First-principles data

HSE03 predicts that the (110) surface of AgCu3 (P4/mmm) (11.4 Å film) (remark: doubtful: it includes the strain energy of another functional's geometry) has an E_surf of 1.13 J/m².
MVS gives a (100) slab of CuClI (No. 2) (t_film = 12.0 Å) a vacuum work function of 6.57 eV.
LDA predicts that Zr6AlGaSe2 (Amm2) has a D(E) averaged from about 0.4 eV below to about 0.4 eV above EF of 0.643 states/eV per atom.
r2SCAN predicts that Cd substituting for Si in ilmenite-type ZnSiO3 (R-3) (1 in 14) has a computed largest Eg near the Fermi energy of 3.564 eV and a computed electronic gap between occupied and empty levels of 0.603 eV.
r2SCAN predicts that the point defect Br_Te (site 2 of 3) in Cd3Mg2Se2Te3 (No. 8) (substitution level 1/9) has a length of lattice vector a of 14.90 angstrom, a b of 4.455 angstrom, a c lattice constant of 11.02 angstrom, an avg. dopant–NN distance (4 neighbors) of 2.906 angstrom and a change in average atomic volume of 0.524 %.
r2SCAN predicts that Ba3NiN2O (P4/mmm) has a maximum local spin moment of 1.080 μ_B.
PBEsol gives Bi substituting for Se (site 1 of 2) in Cu3PS2Se2 (Pmn21) (1 in 8) a ΔE_sub of 1.63 eV.
r2SCAN+SOC predicts that the point defect Zr_Hf (6-fold site) in hafnium silicide Hf5Si4 (No. 92) (substitution level 1/20) (remark: doubtful: it includes the strain energy of another functional's geometry) has a ΔE_sub of -0.08 eV.
r2SCAN predicts that a (110) slab of cesium sodium titanium fluoride Cs2NaTiF6 (No. 225) (t_film = 6.2 Å) has a net magnetic moment μ of 0.10 μB per atom.
r2SCAN predicts that the neutral point defect Pt_Ti (site 2 of 2) in Pt4Ti4GeSi3 (No. 121) (24-atom supercell) has a computed largest Eg near the Fermi energy of 0.371 eV and a computed electronic gap between occupied and empty levels of 0.000 eV.
PBEsol predicts that alpha-PbO2 (No. 60) has a V/N of 13.7 Å^3/atom. When it is measured, the volume is 13.49 Å³/atom (diffraction).
PBEsol gives La2Ru4AlIn3B2 (I4mm) a D(E) averaged from about 0.4 eV below to about 0.4 eV above EF of 0.424 states/eV per atom and a formation energy referenced to the P4/mmm phases of LaRu2Al2B and LaRu2In2B of -1.541 meV atom⁻¹.
HISS gives PtIn5 (I4/mcm) a computed band gap Eg of 0.00 eV.
PET-MAD-S 1.6 (machine-learned potential) gives the point defect Pb_Sn (next to 10 Nb and 2 Ta) in tantalum niobium tin arsenide Ta2Nb10Sn3As (No. 47) (substitution level 1/6) a ΔE_sub of 1.02 eV.
PBEsol gives the cesium indium bromide CsInBr2 (No. 15) a computed lowest direct band-gap energy E_dir of 2.210 eV.
HSE06 predicts that a (100) slab of scandium platinum silicide ScPt2Si2 (No. 129) (t_film = 7.7 Å) has a vacuum work function of 4.53 eV.
LAK predicts that the neutral point defect Se_Pb (next to 5 S and 1 Se) in ordered PbS0.5Se0.5 (No. 129) (pure-element reservoirs, 32-atom supercell) has a formation energy of 3.27 eV.
r2SCAN+SOC gives the Pd-Au-Cu-Sn compound Pd2Au3CuSn6 (No. 164) a D(E) averaged from about 0.4 eV below to about 0.4 eV above EF of 0.356 states/eV per atom.
HSE06 gives wolframite-type TaScO4 a computed largest Eg near the Fermi energy of 5.792 eV and a computed electronic gap between occupied and empty levels of 5.792 eV.
r2SCAN+D3(BJ) gives the point defect Ge_Sn (next to 3 S and 3 Te) in ordered SnS1.5Te0.5 (No. 156) (substitution level 1/8) a D(E) averaged from about 0.4 eV below to about 0.4 eV above EF of 0.223 states/eV per atom.
HSE06 gives the strontium calcium copper oxide Sr2CaCu3O6 (No. 12) a ΔEf of -1.68 eV/atom.
LDA gives a (001) slab of alpha-NaSbS2 (t_film = 11.3 Å) a CBM depth below vacuum of 4.22 eV.
HSE06 gives the neutral point defect V_C (next to 3 Ta and 2 W) in W5Ta3C3N5 (No. 6) (32-atom supercell) a D(E) averaged from about 0.4 eV below to about 0.4 eV above EF of 0.274 states/eV per atom.
r2SCAN predicts that the point defect Cd_Cu in Sr-Au-Cu-Ga compound SrAu4CuGa2 (No. 166) (substitution level 1/4) has a ΔE_sub of -0.02 eV.
r2SCAN predicts that BaCaMn4Bi4 (Pm) (remark: not the ground state) has a νH of 0.283, a longitudinal sound speed in the polycrystalline material of 3.065 km s⁻¹, an isotropic aggregate VS of 1.686 km s⁻¹ and a θD from elastic constants of 184.1 K.
LDA predicts that the Fe-Co-Ni compound Fe6Co5Ni (No. 164) has a D(E) averaged from about 0.4 eV below to about 0.4 eV above EF of 1.078 states/eV per atom, a near-EF spin polarization of -68.70 % and a maximum local spin moment of 2.713 μ_B.
r2SCAN+SOC gives the point defect Ge_Bi in La-Y-Bi compound LaYBi2 (No. 166) (substitution level 1/14) a D(E) averaged from about 0.4 eV below to about 0.4 eV above EF of 0.206 states/eV per atom.
TM gives the neutral point defect V_Zr in yttrium zirconium selenide YZrSe3 (No. 2) (30-atom supercell) a D(E) averaged from about 0.4 eV below to about 0.4 eV above EF of 0.285 states/eV per atom.
r2SCAN predicts that the Hf-V-Fe-W compound Hf4V3Fe3W2 (No. 166) has a mass per unit volume of 12.12 g/cm^3, an avg. NN distance rNN of 2.694 angstrom, a length of lattice vector a of 5.124 angstrom, a c lattice constant of 50.69 angstrom and an average bond length from Hf to its 16 closest atoms of 3.048 angstrom.
HSE06 gives a slab model of the (010) surface of ScAsTe (roughly 8 angstroms thick, using the ordered phase's crystallographic axes, outermost arsenic atoms replaced by bismuth) a computed band gap Eg of 0.00 eV.
LDA predicts that a (11-20) slab of Sr-Pd-Zn compound Sr2PdZn (No. 160) (t_film = 6.6 Å) has a vacuum work function of 2.27 eV.
r2SCAN+D3(BJ) gives TeS2 (No. 5) (remark: doubtful: it relaxed to a cell whose proportions differ from the given one's by over 8%) a computed band gap Eg of 1.35 eV.